Formula	Symmetry	Case	Functional	Remark	Result	experiment
CaYCo2Ge2	P-3m1	-	GGA-PBEsol	-	E_form -0.5 eV atom⁻¹	-
L12 Ni3Sn	Pm-3m	+0.8% uniaxial strain along [001]	GGA-PBEsol	without LO-TO splitting	highest phonon wavenumber at q = 0 (without LO–TO splitting) 262 cm⁻¹	-
Cd₄MgO₅	No. 87	-	r²SCAN	without LO-TO splitting	highest phonon wavenumber at q = 0 (without LO–TO splitting) 443 cm⁻¹	-
RhMo₂Ti₃	No. 123	-	HSE	-	calculated electronic band gap 0.0 eV	-
VNb3	P4/mmm	-	MACE-MPA-0 (machine-learned potential)	-	C44 1.61 GPa; VRH Poisson's ratio 0.455	-
Zn₂MgS₂Se	No. 44	-	r²SCAN	without LO-TO splitting	highest phonon wavenumber at q = 0 (without LO–TO splitting) 370 cm⁻¹	-
YScIn2N4	R-3m	-0.8% uniaxial strain along [0001]	HSE	-	calculated electronic band gap 3.1 eV	-
Ca₃SiO₅	No. 215	-	DFT-LDA	-	mean atomic volume 13 Å3/atom	Ca3SiO5 (Cm): volume 13.36 Å³/atom (diffraction)
hexagonal diamond Si	-	-0.75% biaxial strain in the (0001) plane	rMS-RPBEl	-	strain energy Es 1.711 meV atom⁻¹; mean in-plane stress (negative in compression) -1.805 GPa	-
AuLa₂LiO₂S₂	No. 115	-	GGA-PBEsol	-	calculated minimum direct band gap 1.429 eV	-
Al₂Ga₂N₃As	No. 35	-	vdW-DF-cx	doubtful: it includes the strain energy of another functional's geometry	E_form -0.7 eV atom⁻¹	-
H₆O₂ICl	No. 160	-	PBEsol+D3(BJ)	-	mean atomic volume 13 Å3/atom	-